{"compound": "α-Si₃N₄", "system": "+1.5% equibiaxial strain in (0001)", "method": "HSE06@PBE", "calculated minimum vertical band gap [eV]": 5.881, "lab value": "unstrained Si3N4 (P31c): optical gap 5.6 eV (powder, diffuse reflectance edge)"}
{"compound": "tetragonal Ba₃Pb₂O₇", "space_group": "I4/mmm, no. 139", "method": "DFT-r2SCAN", "calculated minimum vertical band gap [eV]": 0.998}
{"compound": "orthorhombic BiSbO₄", "space_group": "Cmmm, no. 65", "system": "+1.6% uniaxial deformation along [001]", "method": "RPBE+D3", "calculated minimum vertical band gap [eV]": 1.759}
{"compound": "tetragonal GeI₂", "space_group": "P4₂/mnm, no. 136", "method": "DFT-HSE06", "calculated minimum vertical band gap [eV]": 2.175, "lab value": "GeI2 (P-3m1): band gap 2.59 eV (optical measurement)"}
{"compound": "trigonal Te", "system": "-1% equibiaxial strain in (10-10)", "method": "DFT-HSE06", "calculated minimum vertical band gap [eV]": 0.386, "lab value": "unstrained Te (hexagonal, P3121): band gap 0.33 eV"}
{"compound": "In2SeS", "system": "sheet, +2% uniaxial strain in its plane, at right angles to a shortest lattice vector", "method": "PBEsol+D3", "calculated minimum vertical band gap [eV]": 1.792}
{"compound": "cubic SrZrO₃", "space_group": "Pm-3m, no. 221", "system": "with the lattice vectors of SrTiO₃", "method": "DFT-HSE06", "calculated minimum vertical band gap [eV]": 5.281}
{"compound": "tetragonal BiTaO₄", "space_group": "I-4m2, no. 119", "system": "under 5 GPa pressure", "method": "RPBE", "calculated minimum vertical band gap [eV]": 2.627, "lab value": "BiTaO4 (P-1) at ambient pressure: band gap 2.77 eV (powder, UV-visible diffuse reflectance)"}
{"compound": "ceria (CeO2)", "space_group": "Fm-3m", "method": "DFT-HSE06", "calculated minimum vertical band gap [eV]": 3.572, "lab value": "smallest direct gap 3.27 eV (cubic fluorite, powder, UV-vis absorption)"}
{"compound": "orthorhombic Zr₃GeO₈", "space_group": "Cmmm, no. 65", "method": "DFT-HSE06", "calculated minimum vertical band gap [eV]": 4.005}
{"compound": "tetragonal Ca₂CdH₆", "space_group": "I4/mmm, no. 139", "system": "with the lattice vectors of Ca₂HgH₆", "method": "HSEsol", "calculated minimum vertical band gap [eV]": 1.885}
{"compound": "cubic Ir₂Pb₂O₇", "space_group": "Fd-3m, no. 227", "system": "+2% equibiaxial strain in (111)", "method": "DFT-PBEsol", "remark": "doubtful: the gap is so narrow that the bands may be crossed or inverted", "calculated minimum vertical band gap [eV]": 0.362}